- PtLuSi (Fdd2, orthorhombic): DFT-PBEsol (remark: doubtful: it relaxed to a cell whose proportions differ from the given one's by over 8%) average volume per atom 18.9 Å³ per atom
- Zn2Ca2Sr5Ba3 (Imm2, orthorhombic): DFT (LDA) average volume per atom 38.8 Å³ per atom
- Zn4Ge4TeSe3 (P3m1, trigonal): MACE-MPA-0 (machine-learned potential) average volume per atom 21.5 Å³ per atom
- Bi3Sc6TeS2 (C2/m, monoclinic): DFT-r2SCAN average volume per atom 23.4 Å³ per atom
- Mo5Ta4 (I4/mmm, tetragonal): r2SCAN+SOC average volume per atom 16.6 Å³ per atom
- GaInLa2O6 (P21/c, monoclinic): SevenNet-l3i5 (machine-learned potential) average volume per atom 13.4 Å³ per atom
- IrSrSi2Ge (Fmm2, orthorhombic): DFT-r2SCAN average volume per atom 18.9 Å³ per atom
- Sr4N2FBr (C2/m, monoclinic): DFT-HSE06 average volume per atom 21.7 Å³ per atom
- PdNi3 (P4/mmm): DFT-PBEsol average volume per atom 11.5 Å³ per atom
- Bi3Ca4SbO14 (C2/m, monoclinic): DFT-r2SCAN average volume per atom 13.9 Å³ per atom
- rutile tin dioxide (P42/mnm, tetragonal): DFT-r2SCAN average volume per atom 12.1 Å³ per atom [observed: volume 11.91 Å³/atom (diffraction)]
- Ti3MoRh2 (P-3m1): PET-OMat-S (machine-learned potential) average volume per atom 15.1 Å³ per atom
- BaPd2P4 (I4/mmm): DFT-HSE06 average volume per atom 19.8 Å³ per atom
- Au2Pt3 (R-3m, rhombohedral): DFT-r2SCAN average volume per atom 16.1 Å³ per atom
- molybdenum: DFT (LDA) average volume per atom 15.0 Å³ per atom [observed: volume 15.59 Å³/atom (diffraction)]
- AlAgYLa (P4mm, tetragonal): SevenNet-0 (machine-learned potential) average volume per atom 26.1 Å³ per atom